DFT results

Li8Mg3CdSi4Te16 in P-4 | r2SCAN meta-GGA | G 12 GPa | Young's modulus E 31 GPa
NiCu11Al8 in R-3m | r2SCAN meta-GGA | G 41 GPa | Young's modulus E 111 GPa
V₄P₃S in Pmm2 | r2SCAN meta-GGA | G 110 GPa | Young's modulus E 251 GPa
Li₃Mn₄CoNi₄Si₄ in P-43m | r2SCAN meta-GGA | G 80 GPa | Young's modulus E 202 GPa
Be₂Ge in Fm-3m | r2SCAN meta-GGA | G 67 GPa | Young's modulus E 164 GPa
ordered Mg₀.₅Cd₀.₅Te in I-42d | r2SCAN+rVV10 | G 13 GPa | Young's modulus E 36 GPa
In(SeO₃)Br in Pnma | r2SCAN meta-GGA | G 23 GPa | Young's modulus E 57 GPa
Ag₃Ge₅P₆ in I-43m | r2SCAN+rVV10 | G 42 GPa | Young's modulus E 106 GPa
KSbS₂ in C2/c | r2SCAN+rVV10 | G 15 GPa | Young's modulus E 36 GPa
LaRuRh2Si2 in Imma | DFT-LDA | G 97 GPa | Young's modulus E 249 GPa
AlTi₄Si₂N₈ in R3m | GGA-PBEsol | G 95 GPa | Young's modulus E 227 GPa
Li₄B₃C₅ in Pmm2 | GGA-PBEsol | G 134 GPa | Young's modulus E 318 GPa
RbKSi6As6 in Pm | r2SCAN+rVV10 | G 18 GPa | Young's modulus E 45 GPa
CuZnSe2 in P3m1 | r2SCAN meta-GGA | G 19 GPa | Young's modulus E 52 GPa
Ba2AgF8 in Immm | r2SCAN meta-GGA | G 21 GPa | Young's modulus E 55 GPa
MgTiON in P4/mmm | r2SCAN meta-GGA | G 162 GPa | Young's modulus E 389 GPa
RuPt in P-6m2 | GGA-PBEsol | G 104 GPa | Young's modulus E 282 GPa
Be5Te3Se2 in I-4m2 | r2SCAN meta-GGA | G 47 GPa | Young's modulus E 114 GPa
ScW₂B₆ in R-3m | r2SCAN meta-GGA | G 245 GPa | Young's modulus E 569 GPa
B19 MoIr in Pmma | r2SCAN meta-GGA | G 184 GPa | Young's modulus E 465 GPa
BiScO₄ in P2/c | r2SCAN+rVV10 | G 68 GPa | Young's modulus E 179 GPa
MgCdZnAs₂ in I4₁/acd | r2SCAN meta-GGA | G 25 GPa | Young's modulus E 66 GPa
NaCa2Ga2N2F in I4/mmm | r2SCAN meta-GGA | G 51 GPa | Young's modulus E 126 GPa
Ag₃NiCoMnO₆ in C2 | r2SCAN+U | G 48 GPa | Young's modulus E 131 GPa
SrSbO₂I in Cmcm | r2SCAN+rVV10 | G 27 GPa | Young's modulus E 69 GPa
HfTiO4 in Pbcn | r2SCAN meta-GGA | G 96 GPa | Young's modulus E 249 GPa
ordered Na₀.₅Li₀.₅GaTe₂ in I-4 | r2SCAN+rVV10 | G 9 GPa | Young's modulus E 24 GPa
TaB₂ in I4₁/amd | r2SCAN meta-GGA | G 210 GPa | Young's modulus E 517 GPa; vs experiment: TaB2 (P6/mmm): shear modulus = 228 GPa (powder), Young's modulus = 551 GPa (powder)
NaAlSn₅ in P2₁ | r2SCAN+rVV10 | G 22 GPa | Young's modulus E 56 GPa
Mg₆Pd₃Sn in P4/mmm | r2SCAN meta-GGA | G 19 GPa | Young's modulus E 51 GPa
Cs₃InSbAs in Ima2 | r2SCAN+rVV10 | G 7 GPa | Young's modulus E 18 GPa
CaLaY₂Te₄ in P4/mmm | GGA-PBEsol | G 28 GPa | Young's modulus E 73 GPa